DFT results

Fe3S (space group I-4, tetragonal), (1 0 0) slab, 8.9 Å thick film; PBEsol; computed band gap Eg 0.00 eV
KAuSeS (space group I4/m); DD-PBE0; computed band gap Eg 1.94 eV
Ru6Mn3Cr2Nb (space group C2/m, monoclinic); HSE06; computed band gap Eg 0.00 eV
sodium diselenide (space group P63/mmc, hexagonal), (11-20) slab, 11.6 Å thick film; HISS; computed band gap Eg 1.89 eV
Ta2Na2Se3Te (space group Cm, monoclinic); PBEsol; computed band gap Eg 0.44 eV
Ta4WMo (space group P4/mmm); r2SCAN+SOC; computed band gap Eg 0.00 eV
Zr4HfWPd2Si8 (space group Cm); r2SCAN; computed band gap Eg 0.00 eV
PdSeS (space group P3m1, trigonal), atomically thin sheet, N = 3 layers; HSE06+D3(BJ); computed band gap Eg 0.00 eV; vs observed: bulk PdSeS (alloy, Pbca): band gap = 0.65 eV
BiSc2Se (space group C2/m, monoclinic); HSE06; computed band gap Eg 0.00 eV
InCu5 (space group P-62m, hexagonal), (10-10) slab, 11.9 Å thick film; HSE06; computed band gap Eg 0.00 eV
SnPt2Se6 (space group P-31m), sheet, 1 layer; HSE06+D3; computed band gap Eg 2.28 eV
Ta2NiS6 (space group C2/m, monoclinic), atomically thin sheet, layer count 1; HSE12s (remark: doubtful); computed band gap Eg 0.39 eV
Mo3W2Se10 (space group Cm, monoclinic); rVV10; computed band gap Eg 0.86 eV; vs observed: Mo0.6W0.4Se2 (alloy, P63/mmc): smallest direct gap = 1.55 eV (single crystal, 300 K, A exciton transition energy, exciton binding not added, piezoreflectance)
Al3Ag7 (space group Pmm2, orthorhombic); HSE06; computed band gap Eg 0.00 eV
MgLa2ZrO6 (space group P21/c), (010) surface, 5.8 Å film; HISS+SOC; computed band gap Eg 5.00 eV
HfYN2 (space group R-3m, rhombohedral); PBEsol; computed band gap Eg 0.00 eV
BiSF (space group P3m1, trigonal), atomically thin sheet, layer count 1; HSE12; computed band gap Eg 3.12 eV
Al2MnV, (110)-oriented film, thickness ≈ 12 Å, In substituted for the outermost Al; BEEF-vdW (remark: doubtful); computed band gap Eg 0.00 eV
YTi2Al4 (space group I4/mmm), (100) surface, 6.8 Å film; HSE06; computed band gap Eg 0.00 eV
Al4Co3 (space group R-3m, rhombohedral), (0001) slab, 6.4 Å thick film; WC; computed band gap Eg 0.00 eV
Mo3CsS3 (space group P63/m, hexagonal), (0001) slab, 6.6 Å thick film; r2SCAN+rVV10; computed band gap Eg 0.00 eV
HfSc2Ge2 (space group P4/mbm, tetragonal), (1 0 0) slab, 10.7 Å thick film; r2SCAN; computed band gap Eg 0.00 eV
In6PSb5 (space group C2); PBEsol; computed band gap Eg 0.00 eV
Rh2WMg (space group P4/mmm, tetragonal), (1 1 0) slab, 6.1 Å thick film; LDA; computed band gap Eg 0.00 eV
ScAgTe2 (space group P-421m), (001) surface, 9.1 Å film; mBEEF; computed band gap Eg 1.46 eV
Co4CaSrB4 (space group F222, orthorhombic); r2SCAN; computed band gap Eg 0.00 eV
TaNb2VC2 (space group P3m1), (11-20) surface, 6.1 Å film; HISS+SOC; computed band gap Eg 0.00 eV
Ru4V3Sc (space group P4/mmm, tetragonal); HSE06; computed band gap Eg 0.00 eV
Pt8In (space group I4/mmm), (100) surface, 12.6 Å film; HSE12s; computed band gap Eg 0.00 eV
NdN (space group Fm-3m), (110) surface, 3.5 Å film; HSE06 (remark: doubtful); computed band gap Eg 1.16 eV
GaCoRuV (space group F-43m, cubic), (1 1 0) slab, 4.1 Å thick film; PBEsol+DMFT; computed band gap Eg 0.00 eV
LaIrIn2 (space group Cmcm), (001) surface, 4.1 Å film; rev-vdW-DF2; computed band gap Eg 0.00 eV